Computed values

DFT-PBEsol run on La2CdCuSi2 (space group P-6m2) (remark: doubtful: two programs disagree under PBEsol) finished: intraband plasma frequency ωp (E ∥ c) = 2.122 eV
DFT-r2SCAN run on tetragonal AgAlGa₂Gd (space group I4̄m2, tetragonal) finished: elastic modulus C13 = 58.05 GPa, elastic modulus C33 = 175.5 GPa, elastic modulus C44 = 62.62 GPa, highest spin moment of any atom = 7.131 μ_B, isotropic Poisson ratio (VRH) = 0.242, longitudinal sound speed in the polycrystalline material = 4.671 km/s
DFT-HSE06 run on AlZn (space group I41/amd) finished: calculated band-gap energy = 0.00 eV
DFT-PBEsol run on orthorhombic ordered PbHf₀.₅Ti₀.₅O₃ (space group Imm2, orthorhombic) finished: V/N = 14.0 Å³ per atom
vdW-DF2 run on orthorhombic Ga₂IrSc (space group Cmcm, orthorhombic) (remark: doubtful: it relaxed to a cell whose proportions differ from the given one's by over 8%) finished: formation enthalpy = -0.60 eV per atom
DFT-r2SCAN run on orthorhombic IrRu₂ (space group Immm, orthorhombic) finished: electrical resistivity at 300 K = 8.4 μΩ cm
PET-OMAD-S (machine-learned potential) run on GaAl4As3P2 (space group R3m) finished: wavenumber of the lowest-lying optical phonon at the Brillouin zone centre (negative if imaginary) = 49.41 cm-1, average lattice thermal conductivity at 300 K = 35.41 W/mK, 300 K lattice thermal conductivity (LTC) transverse to the c axis = 40.62 W/mK, c-axis lattice thermal conductivity at 300 K = 25.00 W/mK, orientation-averaged phonon thermal conductivity at 300 K for isotopically pure material = 35.65 W/mK
PET-OMAD-S (machine-learned potential) run on tetragonal InMg₂SrZn (space group I4mm, tetragonal) finished: wavenumber of the lowest-lying optical phonon at the Brillouin zone centre (negative if imaginary) = 85.14 cm-1
DFT-PBEsol run on cubic F₆SrTe (space group Fm3̄m, cubic) finished: reciprocal of the direction-averaged inverse hole effective mass = 1.119 m₀, arithmetic mean of the Voigt and Reuss shear moduli = 17.28 GPa, Young's modulus (Voigt–Reuss–Hill average) = 46.34 GPa, elastic modulus C11 = 127.6 GPa, elastic modulus C12 = 8.91 GPa
MACE-MPA-0 (machine-learned potential) run on orthorhombic RuSiTa (space group Cmcm, orthorhombic) finished: formation enthalpy = -0.55 eV per atom
DFT-HSE06 run on tetragonal AlMg₄Pd (space group I422, tetragonal) finished: DOS within ~0.2 eV of EF = 0.281 states/eV per atom
GLLB-SC run on triclinic CsS₃Si (space group P1̄, triclinic), ε_[100] = +0.75%, uniaxial finished: calculated band-gap energy = 4.15 eV
RS-DDH run on trigonal AlAs₂Ga₂P (space group P3m1, trigonal), +0.75% (0001) biaxial strain finished: calculated band-gap energy = 1.65 eV
AM05 run on cubic antiperovskite Ca₃NSb, under an applied pressure of 3 GPa finished: V/N = 21.4 Å³ per atom [measured: Ca3NSb (Pm-3m) at ambient pressure: volume 22.87 Å³/atom (diffraction)]
WC run on cubic In₃Mg (space group Pm3̄m, cubic) finished: DOS within ~0.2 eV of EF = 0.396 states/eV per atom, ⟨vF⟩ = 12.54 10⁵ m/s
DFT-PBEsol run on tetragonal Ag₃Hf₂Pd (space group P4mm, tetragonal) finished: electrical resistivity at 300 K = 36.2 μΩ cm
DFT-HSE06 run on orthorhombic AlAs₂Ga₂N (space group Imm2, orthorhombic), ε_[100] = +2.25%, uniaxial finished: calculated band-gap energy = 0.48 eV
DFT-HSE06 run on orthorhombic CSi₇ (space group Pmm2, orthorhombic), at the lattice parameters of Ge₇C finished: calculated band-gap energy = 0.42 eV
DFT-PBEsol run on monoclinic Pb₂Se₄SrTl₂ (space group C2/m, monoclinic), at the lattice parameters of Cs₂SrPb₂Se₄ finished: wavenumber of the lowest-lying optical phonon at the Brillouin zone centre (negative if imaginary) = 18.00 cm-1
SCAN run on orthorhombic ordered BaSe₀.₂₅Te₀.₇₅ (space group Cmmm, orthorhombic), +1.6% (001) biaxial strain finished: calculated minimum direct band gap = 1.916 eV
BEEF-vdW run on orthorhombic Cd₄MnSe₂Te₃ (space group Imm2, orthorhombic) (remark: not the ground state) finished: calculated band-gap energy = 0.20 eV
DFT-HSE06 run on orthorhombic Ga₃GeSe₂ (space group Immm, orthorhombic) finished: calculated band-gap energy = 0.00 eV
r2SCAN-L run on trigonal ordered Sn₀.₁₂₅Ge₀.₆₂₅Si₀.₂₅ (space group P3m1, trigonal) finished: calculated band-gap energy = 0.00 eV
RPA@r2SCAN run on trigonal CF₂In₂ (space group P3̄m1, trigonal) finished: formation enthalpy = -0.91 eV per atom